formula; symmetry; system; method; remark; result; experiment
tetragonal Zr₄NiRu; I422, tetragonal; -; DFT (PBEsol); -; volume 19 Å^3/atom; -
RbO2Cl; Cmcm; -; DFT (PBEsol); -; volume 20 Å^3/atom; -
cubic MgZrNi₂; Fm3̄m, cubic; -; PBEsol+DMFT; -; "largest persistent d-electron local moment in the paramagnet 0.094 μ_B; maximum instantaneous local moment of a d shell 0.994 μ_B; quasiparticle mass renormalization 1.244"; -
monoclinic MgGa₂Te₂Se₂; C2, monoclinic; -; MS1; -; "harmonic average of the effective mass of holes over crystal directions 0.353 m₀; formation energy referenced to the I4̄ phases of MgGa₂Te₄ and MgGa₂Se₄ 12.91 meV per atom"; -
tetragonal BeZnSe₂; P4̄m2, tetragonal; +2% uniaxial strain along [001]; CHGNet 0.3.0 (machine-learned potential); -; volume 20 Å^3/atom; -
monoclinic Ba₂MnH₇; Cm, monoclinic; -; MS-B86bl; -; volume 14 Å^3/atom; -
tetragonal YPt₄CuGa₂; P4/mmm, tetragonal; -; HISS+SOC; -; density of states within about 0.2 eV of the Fermi energy 0.270 states/eV per atom; -
tetragonal Nb₃Te₂; I4/mmm, tetragonal; +2% biaxial strain in the (001) plane; rVV10; -; volume 24 Å^3/atom; -
TaRuNi4; F-43m; -; AM05; -; calculated electronic band gap 0.0 eV; -
Al4P2AsSb; R3m; +3% biaxial strain in the (0001) plane; r2SCAN meta-GGA; -; "unit-cell parameter a 4.146 Å; cell length c 39.05 Å; theoretical density 3.140 g/cm³; mean NN distance 2.437 Å; minimum first-shell coordination distance d_min of Sb 2.601 Å; d_max from Sb to its first coordination shell 2.661 Å"; -
AgZnSn; P63mc; -; DFT (PBEsol); -; lowest zone-center optical phonon frequency (negative if imaginary) -27.17 cm^-1; -
monoclinic iron thiochromite; C2/m, monoclinic; -0.8% biaxial strain in the (001) plane; HSE06 hybrid DFT; -; calculated electronic band gap 0.0 eV; -
cubic pyrochlore calcium pyrotantalate; -; -1.5% uniaxial strain along [111]; r2SCAN meta-GGA; -; volume 13 Å^3/atom; unstrained Ca2Ta2O7 (Fd-3m): volume 12.67 Å³/atom (diffraction)
ScAg3As2O8; C2/m; +3% uniaxial strain along [010], other dimensions held; r2SCAN meta-GGA; without LO-TO splitting; ω_max(Γ) 841 cm^-1; -
tetragonal V₄MoAl; P4/mmm, tetragonal; at 4 GPa; r2SCAN meta-GGA; without LO-TO splitting; ω_max(Γ) 362 cm^-1; -
trigonal ordered In₀.₂₅Al₀.₇₅Sb₀.₂₅As₀.₇₅; P3m1, trigonal; +1.5% biaxial strain in the (10-10) plane; HSE06 hybrid DFT; -; lowest zone-center optical phonon frequency (negative if imaginary) 42.59 cm^-1; -
cubic Sr₂MnSO₆; Fm3̄m, cubic; -; HSE06 hybrid DFT; not the ground state; net magnetic moment μ 0.5 μ_B/atom; -
cubic AgPbSb; F4̄3m, cubic; -; PET-OMAD-S (machine-learned potential); -; ΔHf 0.1 eV atom⁻¹; -
HgCd5S4Te2; R3; -; HISS; -; "calculated smallest direct gap 1.469 eV; harmonic average of the effective mass of holes over crystal directions 0.358 m₀; shear modulus (VRH average) 17.92 GPa; aggregate Young's modulus Y (VRH) 48.45 GPa; stiffness matrix element C11 79.43 GPa; stiffness matrix element C12 44.25 GPa"; -
cubic Pb₂AlNbO₆; Fm3̄m, cubic; -; r²SCAN+rVV10; doubtful; electron effective mass 0.66 m₀; -
tetragonal SrCuSeF; P4/nmm, tetragonal; -1% uniaxial strain along [110]; HSE06 hybrid DFT; -; lowest zone-center optical phonon frequency (negative if imaginary) 62.53 cm^-1; -
tetragonal YZrBi; P4/nmm, tetragonal; -; DFT (PBEsol); -; "stiffness matrix element C33 153.6 GPa; stiffness matrix element C44 39.56 GPa; isotropic Poisson ratio (VRH) 0.306"; -
V6ZnSb; Pm-3; -; DFT-LDA; -; density of states within about 0.2 eV of the Fermi energy 1.775 states/eV per atom; -
Ba2FeTaO6; Fm-3m; on the lattice of Ba2AlTaO6; DFT (PBEsol); without LO-TO splitting; ω_max(Γ) 804 cm^-1; -
CaScTaIr2; I-4m2; -; PET-MAD-S 1.6 (machine-learned potential); -; lowest zone-center optical phonon frequency (negative if imaginary) 92.35 cm^-1; -
monoclinic Ta₂Se₃; P2₁/m, monoclinic; -1.2% biaxial strain in the (100) plane; mBEEF; -; density of states within about 0.2 eV of the Fermi energy 0.385 states/eV per atom; -
cubic IrCo₇; Fm3̄m, cubic; -; LDA (VWN); -; calculated electronic band gap 0.0 eV; -
cubic ZrIrZnIn; F4̄3m, cubic; -; r2SCAN meta-GGA; -; lowest zone-center optical phonon frequency (negative if imaginary) 98.19 cm^-1; -
tetragonal PdAuAgCu; I4̄m2, tetragonal; -; r2SCAN meta-GGA; -; volume 15 Å^3/atom; -
cubic In₄Ni₄Bi₃Sb; P4̄3m, cubic; -; SOGGA; -; "density of states within about 0.4 eV of the Fermi energy 0.446 states/eV per atom; formation energy referenced to the F4̄3m phases of InNiSb and InNiBi -0.238 meV per atom"; -
orthorhombic plumbous oxide; Pnma, orthorhombic; -; r²SCAN+rVV10; -; "unit-cell parameter a 12.05 Å; unit cell dimension b 3.494 Å; cell length c 3.567 Å; theoretical density 9.873 g/cm³; mean NN distance 2.218 Å; minimum first-shell coordination distance d_min of Pb 2.218 Å"; PbO (red, P4/nmm): density 9350 kg/m³ (298 K)
orthorhombic ordered Hf₀.₅Ti₀.₅PdW; Imm2, orthorhombic; -; DFT (PBEsol); -; volume 17 Å^3/atom; -